At the optB88-vdW level, TiNbMoCu in F$\bar{4}$3m, No. 216 (under biaxial strain of +0.5% in the (001) plane) shows a density of states within about 0.2 eV of the Fermi energy of 0.988 states/eV per atom, an average v$_{F}$ of 3.393 10⁵ m/s, an elastic strain energy of 0.369 meV per atom and an average in-plane stress (tensile positive) of 0.765 GPa. According to OFR2, ScNiZn$_{4}$ in P$\bar{6}$m2, No. 187 has a density of states within about 0.2 eV of the Fermi energy of 0.505 states/eV per atom. At the DFT (PBEsol) level, Y$_{3}$C in Immm, No. 71 shows a density of states within about 0.2 eV of the Fermi energy of 1.314 states/eV per atom and an average v$_{F}$ of 2.135 10⁵ m/s. According to HSE12, Ga$_{4}$N$_{3}$As in P3m1, No. 156 (under biaxial strain of -1.5% in the (10$\bar{1}$0) plane) has a density of states within about 0.2 eV of the Fermi energy of 0.043 states/eV per atom. According to rVV10, ZrSnSe$_{4}$ in C2/m, No. 12 (in the ZrTiSe$_{4}$ lattice) has a density of states within about 0.2 eV of the Fermi energy of 0.288 states/eV per atom. At the LDA (VWN) level, Ti$_{2}$TaCu$_{6}$ in P6/mmm, No. 191 shows a density of states within about 0.2 eV of the Fermi energy of 0.516 states/eV per atom. According to r2SCAN meta-GGA, BaCu2Sn in R-3m has a density of states within about 0.2 eV of the Fermi energy of 0.341 states/eV per atom, an average v$_{F}$ of 6.456 10⁵ m/s, a direction-averaged Drude plasma frequency of 4.229 eV, a Drude ħω_p (ab-plane component) of 4.879 eV, a direction-averaged ρλ of 20.78 10⁻¹⁶ Ω m² and a basal-plane ρλ of 16.34 10⁻¹⁶ Ω m². At the WC level, CoNi7 in Fm-3m (on the lattice of CoIr7) shows a density of states within about 0.2 eV of the Fermi energy of 2.068 states/eV per atom, a spin polarization around the Fermi energy of -84.02 % and a largest local spin magnetic moment μ$_{spin}$ of 2.013 μB. According to HSEsol, TaW2CN2 in Cm has a density of states within about 0.2 eV of the Fermi energy of 0.258 states/eV per atom. According to DFT (PBEsol), Ag$_{2}$HgPbTe$_{4}$ in I$\bar{4}$2m, No. 121 has a density of states within about 0.2 eV of the Fermi energy of 0.288 states/eV per atom. According to DFT-LDA, Ca$_{2}$Mg$_{3}$La in P4/mmm, No. 123 has a density of states within about 0.2 eV of the Fermi energy of 0.937 states/eV per atom. At the HISS level, NbWSSe$_{3}$ in P3m1, No. 156 (at 8 gigapascals) shows a density of states within about 0.2 eV of the Fermi energy of 0.340 states/eV per atom. According to AM05, MnPd$_{5}$P in P4/mmm, No. 123 has a density of states within about 0.2 eV of the Fermi energy of 0.288 states/eV per atom, a spin polarization around the Fermi energy of 47.74 % and a largest local spin magnetic moment μ$_{spin}$ of 3.893 μB. At the LAK level, Mo$_{4}$GaC$_{2}$As in P$\bar{6}$m2, No. 187 (in the V$_{4}$GaC$_{2}$As lattice) shows a density of states within about 0.2 eV of the Fermi energy of 0.515 states/eV per atom. At the OFR2 level, fluorite-type cobalt disilicide in Fm$\bar{3}$m, No. 225 shows a density of states within about 0.2 eV of the Fermi energy of 0.341 states/eV per atom and an average v$_{F}$ of 7.508 10⁵ m/s. According to HSE06 hybrid DFT, Rb2HgBi in Cmcm has a density of states within about 0.2 eV of the Fermi energy of 0.491 states/eV per atom. According to DFT-LDA, MnIn in P6/mmm, No. 191 (ε_[11$\bar{2}$0] = +2%, uniaxial) has a density of states within about 0.2 eV of the Fermi energy of 1.237 states/eV per atom, a spin polarization around the Fermi energy of -60.56 % and a largest local spin magnetic moment μ$_{spin}$ of 3.023 μB. According to DFT (PBEsol), Ga$_{2}$Al$_{2}$N$_{3}$As in Cm, No. 8 has a density of states within about 0.2 eV of the Fermi energy of 0.089 states/eV per atom. According to r2SCAN meta-GGA, La$_{2}$AsTe in R$\bar{3}$m, No. 166 (+1% equibiaxial strain in (11$\bar{2}$0), other strain components zero) has a density of states within about 0.2 eV of the Fermi energy of 0.452 states/eV per atom, an average v$_{F}$ of 5.239 10⁵ m/s, an elastic strain energy of 2.870 meV per atom and an average in-plane stress (tensile positive) of 1.405 GPa. As measured, LaFeO3 (orthorhombic perovskite, Pnma) has an ordered moment of 4.6 μB (for Fe). According to DFT (PBEsol), rhombohedral lanthanum orthoferrite in R$\bar{3}$c, No. 167 has a density of states within about 0.2 eV of the Fermi energy of 0.535 states/eV per atom, a spin polarization around the Fermi energy of -62.49 % and a largest local spin magnetic moment μ$_{spin}$ of 2.402 μB. At the optB88-vdW level, Sr$_{2}$Au$_{3}$Pb in R$\bar{3}$m, No. 166 shows a density of states within about 0.2 eV of the Fermi energy of 0.449 states/eV per atom. At the DFT (PBEsol) level, Y$_{2}$GaTe in R$\bar{3}$m, No. 166 (in the La$_{2}$GaTe lattice) shows a density of states within about 0.2 eV of the Fermi energy of 0.496 states/eV per atom, an average v$_{F}$ of 4.519 10⁵ m/s, a direction-averaged Drude plasma frequency of 2.969 eV, a Drude ħω_p (ab-plane component) of 3.416 eV, a c-axis Drude plasma frequency of 1.763 eV and a direction-averaged ρλ of 26.15 10⁻¹⁶ Ω m². At the r2SCAN meta-GGA level, La$_{2}$Pt$_{4}$ZnAg$_{3}$ in C222, No. 21 shows a density of states within about 0.2 eV of the Fermi energy of 0.333 states/eV per atom. According to AM05, B2 AuMg (under biaxial strain of +1.5% in the (001) plane) has a density of states within about 0.2 eV of the Fermi energy of 0.284 states/eV per atom and an average v$_{F}$ of 13.37 10⁵ m/s.